First-principles data

Within r²SCAN, intermetallic DyFeCo3Ga (Cccm) (remark: 4f levels left out) is found to have a computed band gap of 0.0 eV.

MnTeO3 (Pnma) was studied in r²SCAN+U, where its shear modulus equals 45 GPa and its Young's modulus equals 114 GPa.

Within r²SCAN, intermetallic Mg3Ag2 (R-3m) is found to have a net moment of 0.0 μB per atom.

When HfSe2 (P-3m1) is measured, the band gap is 1.1 eV. Within evGW0, 1T-hafnium(IV) selenide (P-3m1) is found to have a computed band gap of 1.4 eV.

an intermetallic Ba6Mg23(100) slab (Fm-3m) was studied in RPBE, where its adsorption energy of N by RPBE equals -0.97 eV.

a SrCoOSe(10-10) slab (P63mc) was studied in r²SCAN+rVV10, where its surface energy equals 0.8 J/m².

Within r²SCAN, a dilute O impurity in yttrium carbide (Y4C5) (Pbam) is found to have a heat of solution of O on C's site of -5.60 eV, a heat of solution of O on C's site at saturation of 0.97 eV and a change of volume by one atom of O on C's site of -7.3 Å³.

Within the study of a defect in HSE06 (with r²SCAN's lattice and size correction), an O monovacancy in strontium titanium oxide (SrTi2O5) (Cmcm) is found to have a distance of the anion vacancy's deepest level from a band edge, by HSE06 of 0.33 eV.

Within r²SCAN, intermetallic LaPd3Pt2 (P6/mmm) is found to have a volume of 19 Å³ per atom.

Zn5SeS4 (I-4) was studied in r²SCAN, where its computed band gap equals 2.5 eV.

C6H4B2N2SeCl6 (C2/c) was studied in r²SCAN+rVV10, where its energy of formation equals -0.4 eV per atom.

Within r²SCAN, lithium gadolinium telluride (LiGdTe2) (P3m1) (remark: the magnetic order is undecided) is found to have a largest atomic moment of 7.02 μB, a magnetisation of 0.63 T and a lead of parallel spins over the best other order of -1 meV per magnetic atom.

tantalum niobium carbide (Ta2NbC2) (R-3m) was studied in r²SCAN, where its net moment equals 0.0 μB per atom.

Within r²SCAN, a dilute O solute in TiNb2C2 (C2/c) is found to have a heat of solution of O on C's site of -4.01 eV, a heat of solution of O on C's site at saturation of 1.27 eV and a change of volume by one atom of O on C's site of -2.5 Å³.

Within HSE06, yttrium vanadium oxide (YV3O9) (C2/c) is found to have an energy of formation of -2.7 eV per atom.

an intermetallic GdPt4In(100) slab (F-43m) was studied in r²SCAN, where its surface energy equals 1.4 J/m².

In the lab, CuNbO3 (C2/m) shows a smallest direct gap of 2.09 eV (powder, diffuse reflectance). copper niobium oxide (CuNbO3) (Cmcm) was studied in HSE06, where its computed least direct gap equals 1.31 eV, its density equals 6.17 g/cm³ and its energy above competing phases equals 142 meV/atom.

Within r²SCAN+rVV10, against HSE06's band edges, Na in an interstitial position in TiGeTe6 (C2/m) is found to have a defect's donor level, below the conduction-band bottom of 0.04 eV, a defect's acceptor level, above the valence-band top of 0.52 eV and a defect's deepest level, from the nearer band edge of 0.04 eV.

an intermetallic SrMg5(10-11) slab (P63/mmc) was studied in r²SCAN, where its surface energy equals 0.7 J/m².

CaY2Te4 (C2/m) was studied in r²SCAN+rVV10, where its density equals 5.02 g/cm³, its energy above competing phases equals 3 meV/atom and its cohesive energy equals 4.74 eV/atom.

Within r²SCAN+rVV10, BiHg4S2Cl5 (P21) is found to have a net moment of 0.0 μB per atom.

scandium thallium phosphide (Sc2TlP) (R-3m) was studied in r²SCAN+rVV10, where its energy of formation equals -1.0 eV per atom.

Within r²SCAN+rVV10, gallium selenide (Ga4Se3) (Pnnm) is found to have a bulk modulus of 37 GPa.

Within r²SCAN, the (110) surface plane of hafnium zirconium germanide (Hf2ZrGe2) (P4/mbm) is found to have a work function of 4.3 eV.